First-principles data

crystal	space group	expt.	method	volume [Å³/atom]
PtAu	P4/nmm	-	EAM (force field)	17.0
VSn2	P6222	VSn2 (Fddd): volume = 20.24 Å³/atom (diffraction)	MACE-MPA-0 (machine-learned potential)	19.9
HfS<sub>2</sub>Cl<sub>2</sub>	C2/m	-	r2SCAN+D3(BJ)	22.8
wolframite InNbO<sub>4</sub>	-	volume = 11.96 Å³/atom (diffraction)	DFT (PBEsol)	12.1
Ba<sub>3</sub>CaZn<sub>2</sub>N<sub>2</sub>Sb<sub>2</sub>	Pm	-	hybrid DFT (HSE06)	27.3
Nb2MnPd	P4/mmm	-	DFT (PBEsol)	15.0
Cs<sub>2</sub>Na<sub>4</sub>CuAgO<sub>4</sub>	Cmmm	-	hybrid DFT (HSE06)	18.7
Mo<sub>5</sub>Se<sub>8</sub>Te<sub>2</sub>	Cm	-	PET-MAD-S 1.6+D3(BJ) (machine-learned potential)	21.7